Simulation summary

SevenNet-l3i5 (machine-learned potential) run on Mn3FeAs4 in Pm finished: Voigt–Reuss–Hill shear modulus = 49.20 GPa, isotropic Young's modulus in the Voigt–Reuss–Hill (VRH) scheme = 128.5 GPa, ν_VRH = 0.306, vL (polycrystal) = 4.793 km/s, polycrystalline shear wave velocity = 2.536 km/s, θD from elastic constants = 349.2 K
r2SCAN meta-GGA run on HgZnAl6 in P4/mmm, +2.4% biaxial strain in the (110) plane (remark: doubtful) finished: strain energy = 6.498 meV/atom
DFT-LDA run on SnHgS2 in Pm (remark: without LO-TO splitting) finished: maximum zone-center phonon frequency (no LO-TO splitting) = 221 cm-1
DFT (PBE) run on GeSi2N4 in P21/m, biaxially strained by +2% in the (001) plane, cell otherwise fixed finished: strain energy = 13.44 meV/atom, half-trace of the in-plane stress tensor (compression negative) = 9.257 GPa
r2SCAN meta-GGA run on Cu2SiP2 in Pmmm, pressure: 5 GPa (remark: doubtful) finished: D(E) averaged from about 0.2 eV below to about 0.2 eV above EF = 0.351 states/eV per atom
PBE0@PBE run on wurtzite ZnSe in P63mc finished: calculated band-gap energy = 3.12 eV [expt.: band gap = 2.8 eV (wurtzite, 300 K, direct)]
PET-MAD-S 1.6 (machine-learned potential) run on NaLaAg2Zn2 in Cm, [010] axis strained uniaxially by +1.6% finished: volume per atom = 21.8 Å^3/atom
DFT-LDA run on hcp Ru in P63/mmc, (10-10)-plane biaxial strain: -1.5% finished: volume per atom = 12.7 Å^3/atom [expt.: unstrained Ru (P63/mmc): volume = 13.57 Å³/atom (diffraction)]